Crystal, Symmetry, System, Functional, Remark, top zone-centre optical mode [cm⁻¹], experimental value
CsGeH3, #160, -, r²SCAN, without LO-TO splitting, 1738, -
Zn2Cd3Se2Te3, #160, (0001)-plane biaxial strain: +0.75%, Stillinger-Weber (force field), without LO-TO splitting, 291, -
SnHg2SiAs4, #82, (001)-plane biaxial strain: -1%, SG4, without LO-TO splitting, 366, -
Hf2Si, #140, -, HSE12s, without LO-TO splitting, 349, -
InY2Ge, #38, -, SevenNet-0 (machine-learned potential), without LO-TO splitting, 148, -
ordered ZnS0.5Te0.5, #156, (11-20)-plane biaxial strain: +2.4%, Stillinger-Weber (force field), without LO-TO splitting, 421, -
BiSbAs2, #160, -, r2SCAN+D3(BJ), without LO-TO splitting, 219, -
SnSrNa2S4, #121, -, PBEsol+D3, without LO-TO splitting, 343, -
Mo2Nb2SSe7, #156, -, GFN1-xTB (tight binding), doubtful: it relaxed to a cell whose proportions differ from the given one's by over 8%; without LO-TO splitting, 348, -
Zn2Cu3Ge, R-3m, -, PET-OMat-S (machine-learned potential), without LO-TO splitting, 348, -
AuBa2P, #225, -, r²SCAN, without LO-TO splitting, 140, -
ZnS, P63mc, "+3% biaxial strain in the (0001) plane, other dimensions held", PBEsol, without LO-TO splitting, 321, unstrained ZnS (F-43m): highest zone-centre phonon = 277 cm⁻¹ (Raman scattering at room temperature)
Al2In3P3As2, #160, pressurized to 3 GPa, GFN1-xTB (tight binding), without LO-TO splitting, 426, -
ordered Cd0.5Zn0.5Te, #160, -, Stillinger-Weber (force field), without LO-TO splitting, 268, -
In2B5N6P, #160, -, r²SCAN, without LO-TO splitting, 1267, -
In4PNSb2, #38, -, r²SCAN, without LO-TO splitting, 417, -